Simulation summary

As measured, Cu2GeSe3 (Cc) has a volume of 21.48 Å³/atom (293 K, diffraction). When orthorhombic Cu2GeSe3 is calculated with GGA-PBEsol, the volume is 21.1 Å³ per atom.
When a Se-for-Bi substitution (Se_Bi) in Tl2SbBi (space group P4/mmm) (1 out of 8) is calculated with optB88-vdW, the density of states within about 0.4 eV of the Fermi level is 0.511 states/eV per atom.
We ran GGA-PBEsol on the (10-10) surface of niccolite (NiAs) (12.7 Å thick film) and found that its density of states within about 0.2 eV of the Fermi level is 0.632 states/eV per atom.
We ran GGA-PBE on GaInAsSb(11-20) surface (space group R3m) (6.5 Å thick film) and found that its ionization potential is 4.76 eV.
We ran PW91 on the (11-20) surface of InGa2PAs2 (space group P3m1) (4.0 Å film) (remark: doubtful: it includes the strain energy of another functional's geometry) and found that its surface energy is 0.40 J/m².
When InGaAlSb2As (space group Pm) is calculated with PET-OMat-S+D3(BJ) (machine-learned potential), the longitudinal speed of sound in a polycrystal is 4.123 km/s, the transverse speed of sound in a polycrystal is 2.266 km/s and the elastic Debye temperature is 245.5 K.
When AlSc3Y2N6 (space group Pmmm) is calculated with GGA-PBE, the shear modulus (Hill average) is 70.53 GPa, the Young's modulus (Hill average) is 187.3 GPa and the highest zone-centre vibration of the computed cell is 658.0 cm⁻¹.
We ran PET-MAD-S 1.6 (machine-learned potential) on ordered Cd0.5Hg0.5Te(11-20) surface (space group R3m) (4.7 Å thick film) and found that its surface energy is 0.20 J/m².